- tetragonal NiPd₂ [I4/mmm, no. 139], collinear AFM, moments changing sign from one (110) plane to the next: HSE06 hybrid DFT (remark: doubtful: the run may have ended in a false, metastable or unconverged electronic or spin state) magnetic moment 0.0 μ_B/atom
- rhombohedral As₄Se₃ [R3̄m, no. 166]: rev-vdW-DF2 formation energy from the elements -0.1 eV/atom
- monoclinic Sn₃TiSSe₇ [Pm, no. 6], ε_biax = -2.4% in the (001) plane, all other strains zero: r2SCAN+rVV10 DOS within ~0.4 eV of E_F 0.244 states/eV per atom, total energy per atom referenced to zero strain 13.30 meV/atom, average in-plane stress (tensile positive) -3.696 GPa
- EuSi2 [I41/amd]: DFT (PBEsol) spin polarization ratio near the Fermi energy 51.73 %, largest single-site spin moment (m_max) 6.614 μB
- tetragonal beta-Bi₂O₃, +0.5% uniaxial strain parallel to [110]: MACE-MPA-0+D3(BJ) (machine-learned potential) mean atomic volume 17 Å³ per atom [experimental value: unstrained Bi2O3 (P-421c): volume 16.88 Å³/atom (diffraction)]
- Ni2AuAgPb4 [P2/m], on the lattice of Ni2AuAgSn4: PET-OMat-S (machine-learned potential) bulk modulus B_0 113 GPa
- orthorhombic Pb₃SnIn₂Fe₆ [Imm2, no. 44], external pressure of 9 GPa: r2SCAN meta-GGA (remark: not the ground state) DOS within ~0.4 eV of E_F 0.488 states/eV per atom, spin polarization ratio near the Fermi energy -26.35 %, largest single-site spin moment (m_max) 2.468 μB
- hexagonal AuAgNa₂S₂ [P6̄m2, no. 187]: DFT-LDA mean atomic volume 19 Å³ per atom